According to PBEsol, InB3P4 in No. 215 has a ρ of 3.855 g/cm^3, a mean nearest-neighbor separation of 2.088 Å, a length of lattice vector a of 4.888 Å, an avg. distance from In to its 4 NNs of 2.344 Å and an avg. distance from B to its 4 NNs of 2.052 Å. In experiments on Bi (A7, R-3m), the density is 9.8 g/cm³ (293 K). According to PBEsol, simple cubic Bi has a ρ of 10.38 g/cm^3, a mean nearest-neighbor separation of 3.221 Å, a length of lattice vector a of 3.221 Å and a smallest separation between any bismuth atom and another atom of 3.221 Å. Measurements on SrBi2O6 (P-31m) find a = 5.541, c = 5.34 Å (diffraction). At the PBEsol level, SrBi2O6 in P-31m shows a ρ of 6.929 g/cm^3, a mean nearest-neighbor separation of 2.170 Å, a length of lattice vector a of 5.581 Å, a c of 5.345 Å and a Bi-site bond length averaged over the 6 nearest neighbours of 2.123 Å. According to PBEsol, Ta3Ru2Ga in No. 123 has a ρ of 14.22 g/cm^3, a mean nearest-neighbor separation of 2.730 Å, a length of lattice vector a of 2.967 Å, a c of 10.81 Å and a Ga-site bond length averaged over the 12 nearest neighbours of 2.900 Å.